Computed values

tetragonal Co₄AlB (space group #97) (parallel spin alignment) was studied in SOGGA, where its electronic DOS in a window of about ±0.4 eV centered on the Fermi energy equals 1.149 states/eV per atom, its spin polarization near the Fermi level equals -51.50 % and its highest spin moment of any atom equals 0.972 μ_B.
orthorhombic manganese phosphide (MnP) (space group #62) was studied in DFT (LDA), where its electronic DOS in a window of about ±0.4 eV centered on the Fermi energy equals 0.879 states/eV per atom, its spin polarization near the Fermi level equals -6.79 % and its highest spin moment of any atom equals 1.024 μ_B. Measurements on it find an ordered moment of 1.3 μB (for Mn).
Within DFT-PBEsol, orthorhombic CaFeIrGe₂ (space group #22) (I-4m2 site ordering) (remark: doubtful: it relaxed to a cell whose proportions differ from the given one's by over 8%) is found to have an electronic DOS in a window of about ±0.4 eV centered on the Fermi energy of 0.692 states/eV per atom, a spin polarization near the Fermi level of -41.57 % and a highest spin moment of any atom of 0.891 μ_B.
triclinic ordered Ta₀.₅Nb₀.₅Pt₇ (space group #2) was studied in DFT-HSE06, where its electronic DOS in a window of about ±0.4 eV centered on the Fermi energy equals 0.532 states/eV per atom.
Within DFT-r2SCAN, monoclinic HfCrNb₂C₄ (space group #12) (FM state) is found to have an electronic DOS in a window of about ±0.4 eV centered on the Fermi energy of 0.271 states/eV per atom, a spin polarization near the Fermi level of -6.23 % and a highest spin moment of any atom of 2.429 μ_B.
monoclinic SrGaP₂O₈ (space group #12) was studied in DFT (LDA), where its electronic DOS in a window of about ±0.4 eV centered on the Fermi energy equals 0.634 states/eV per atom.
CaNi2Pd2In6 (space group Amm2) was studied in r2SCAN-L, where its electronic DOS in a window of about ±0.4 eV centered on the Fermi energy equals 0.418 states/eV per atom.
Within v2-sregTM, orthorhombic HfCoGe (space group #62) (+2.4% (001) biaxial strain) (remark: doubtful: the average over energy may be far from the value at the Fermi level itself, and can even change the other way) is found to have an electronic DOS in a window of about ±0.4 eV centered on the Fermi energy of 0.692 states/eV per atom.
rhombohedral Mn₄SnSe₈ (space group #166) (FM state) was studied in DFT-PBEsol, where its electronic DOS in a window of about ±0.4 eV centered on the Fermi energy equals 0.618 states/eV per atom, its spin polarization near the Fermi level equals -27.31 % and its highest spin moment of any atom equals 3.333 μ_B.
hexagonal HfMo₆P₄ (space group #187) (P = 6 GPa) was studied in r2SCAN+SOC, where its electronic DOS in a window of about ±0.4 eV centered on the Fermi energy equals 0.606 states/eV per atom.
monoclinic Mg₄Pd₆SnPb (space group #12) was studied in HISS, where its electronic DOS in a window of about ±0.4 eV centered on the Fermi energy equals 0.277 states/eV per atom.
monoclinic NbSn₃S₅Se₃ (space group #8) (P = 1 GPa) was studied in DFT-PBEsol, where its electronic DOS in a window of about ±0.4 eV centered on the Fermi energy equals 0.295 states/eV per atom.